Formula & Symmetry & System & Functional & Result & measured \\
\hline
α-cristobalite SiO2 & P41212 & - & PBEsol & lattice constant a 5.047 Å; lattice constant c 7.038 Å; density 2.226 g/cm³; mean distance to the nearest neighbour 1.620 Å; shortest distance from O to its first shell of neighbours 1.620 Å; longest distance from O to its first shell of neighbours 1.620 Å & a = 4.97, c = 6.94 Å (low-cristobalite), density = 2.3 g/cm³ (cristobalite, tetragonal) \\
rhombohedral Ca2PI & #166 & -2.4% isotropic strain within the (11-20) plane & PBEsol & lattice constant a 4.187 Å; lattice constant c 21.46 Å; density 3.573 g/cm³; mean distance to the nearest neighbour 2.892 Å; shortest distance from Ca to its first shell of neighbours 2.778 Å; longest distance from Ca to its first shell of neighbours 2.821 Å & unstrained Ca2PI (R-3m): a = 4.31 Å \\